{"compound": "tetragonal Al2CoNi2FeMn2", "space_group": "P-4m2, #115", "method": "TM", "remark": "doubtful: it includes the strain energy of another functional's geometry", "ΔH_f [eV per atom]": -0.37}
{"compound": "tetragonal Rh2MnTi", "space_group": "P4/mmm, #123", "system": "lattice parameters set to ScMnRh2 values", "method": "SCAN", "net magnetization [μB/atom]": 1.23}
{"compound": "cubic GaCoNiRu", "space_group": "F-43m, #216", "method": "r2SCAN", "net magnetization [μB/atom]": 0.70}
{"compound": "wolframite-type WMgO4", "system": "-1.5% axial strain in the [010] direction", "method": "RS-DDH", "calculated electronic band gap [eV]": 5.50, "expt.": "WMgO4 (P2/c): optical gap 4.17 eV (at an unstated temperature, by ultraviolet–visible spectroscopy, on a sample made by solid-state reaction)"}
{"compound": "monoclinic Sn2MgCl6", "space_group": "C2/m, #12", "method": "evGW0@r²SCAN", "calculated smallest direct gap [eV]": 5.327}
{"compound": "tetragonal FeRb2F5", "space_group": "P4/mmm, #123", "method": "B1WC", "net magnetization [μB/atom]": 0.00}
{"compound": "monoclinic Ga2ZnMgBa", "space_group": "C2, #5", "method": "PBEsol", "ΔH_f [eV per atom]": -0.35}
{"compound": "orthorhombic TaLaN2O", "space_group": "Fmmm, #69", "system": "-1.5% axial strain in the [100] direction", "method": "PBEsol", "remark": "doubtful", "m_e* [mₑ]": 0.35}